Computed values

[PET-OMat-S (machine-learned potential)] LiMgPtSn (F4̄3m, No. 216): K0 = 84 GPa
[GFN1-xTB (tight binding)] AlAs: K0 = 66 GPa [lab value: bulk modulus 74 GPa (X-ray diffraction in a diamond anvil cell)]
[DFT-r2SCAN] ScCu (Pm3̄m, No. 221), same cell size and shape as ScAg: K0 = 45 GPa
[DFT-PBEsol] Sr₃Si₂Sb₄ (C2/c, No. 15): K0 = 36 GPa
[PET-MAD-S 1.6 (machine-learned potential)] GaAlP2 (P3m1), on the lattice of GaAlAs2: K0 = 51 GPa
[PET-MAD-S 1.6 (machine-learned potential)] SnSi₂ (Cm, No. 8): K0 = 66 GPa
[MACE-MPA-0 (machine-learned potential)] Mg₂TiSiO₆ (R3, No. 146): K0 = 168 GPa
[PET-MAD-S 1.6 (machine-learned potential)] TaSi4C5 (Imm2): K0 = 208 GPa
[PET-OMat-S (machine-learned potential)] Cd₂MgTe₃ (I4̄m2, No. 119): K0 = 35 GPa
[WC] MgSnN2 (R-3m): K0 = 158 GPa
[CHGNet 0.3.0 (machine-learned potential)] Mn₃SO₆ (R3̄, No. 148) (remark: not the ground state): K0 = 208 GPa
[PET-OMAD-S (machine-learned potential)] GaN (P6₃/mmc, No. 194): K0 = 215 GPa [lab value: GaN (hexagonal): bulk modulus 210 GPa (derived from measured elastic constants, Brillouin scattering)]
[SevenNet-0 (machine-learned potential)] InGa4P3Sb2 (Cm): K0 = 52 GPa
[MACE-MPA-0 (machine-learned potential)] Mo2Zr2TiN5 (R-3m): K0 = 245 GPa
[MACE-MPA-0 (machine-learned potential)] Cd₅HgS₃Se₃ (Cm, No. 8): K0 = 44 GPa
[PET-OMat-S (machine-learned potential)] CoRuGeSi (P2₁, No. 4): K0 = 173 GPa